DFT results

crystal  space group  system  experiment  theory  remark  cell volume per atom [Å³ per atom]
Ge5Si7  P3m1  -  -  r2SCAN meta-GGA  -  21.1
8H-silicon carbide  -  +1.5% axial strain in the [1-100] direction  unstrained SiC (8-layer polytype, P63mc): volume = 10.34 Å³/atom (diffraction)  DFT (PBEsol)  -  10.4
Mg2Co3Ga  R-3m  -  -  SevenNet-l3i5 (machine-learned potential)  -  14.0
SrPb2O2I2  C2/m  -  -  rVV10  -  28.9
ZnSc2ZrN4  I-4  -  -  PET-MAD-S 1.6 (machine-learned potential)  -  14.1
Si5C  P3m1  +0.8% biaxial strain parallel to (0001)  -  r2SCAN meta-GGA  -  17.0
GeBrI  C2/m  -  -  r²SCAN+rVV10  -  32.6
MgGaP  P4/nmm  -  -  DFT-LDA  -  18.8
Li3SbS4  I-42m  -  -  HSE06 hybrid DFT  -  21.8
LiLuAg  P-62m  -  -  DFT (PBEsol)  -  20.3
Ba2As  Fm-3m  -  Ba2As (I4/mmm): volume = 38.07 Å³/atom (diffraction)  PET-OMat-S (machine-learned potential)  -  40.9
NiCu  Pmmn  -  -  HSE06 hybrid DFT  doubtful  11.8
NiAgIn  Imma  -  -  DFT (PBEsol)  -  18.0
SnSi7C8  R3m  -  -  r2SCAN meta-GGA  -  11.0
In2STe2  I41md  -  -  DFT (PBEsol)  -  39.9
bismuth oxytelluride  I4/mmm  +2% axial strain in the [001] direction  -  r2SCAN meta-GGA  -  20.6
NaScH4  Cmcm  -  -  GAM  -  13.1
KLiO  I4/mmm  -  -  HSE06 hybrid DFT  -  19.8
Mg2CoZn2Cu  C2/m  -  -  optB86b-vdW  -  14.6
Ca3Sn  Pm-3m  -  -  DFT (PBEsol)  -  30.2
Ba4Zr3O10  I4/mmm  -  -  HSE06 hybrid DFT  -  15.6
Al2B3N5  I-4m2  -  -  PET-OMat-S (machine-learned potential)  -  7.7
CuHg2AlSe4  I-42m  -  -  r²SCANh+SOC  -  25.0
LaNi2PC  Cmcm  -  -  MACE-MPA-0 (machine-learned potential)  -  14.3
LaSbO4  I41/a  -  -  rev-vdW-DF2  -  14.4
CaAgIn2  R3m  -  -  optB88-vdW  -  26.3
WRh4  I4/mmm  -  -  LAK  -  14.9
CsRbH2Cl4  I422  -  -  r2SCAN meta-GGA  -  28.5
Ga4As3Sb  R3m  -  -  MS-B86bl  -  24.7
InGa3AsSb3  P3m1  -  -  r2SCAN meta-GGA  -  28.9
Cs2CoS2F  P-3m1  +2.25% uniaxial strain along [0001]  -  PET-OMAD-S (machine-learned potential)  -  21.3
C49-titanium disilicide  -  +2% biaxial strain parallel to (100)  unstrained TiSi2 (Fddd): volume = 14.14 Å³/atom (diffraction)  r2SCAN meta-GGA  -  14.6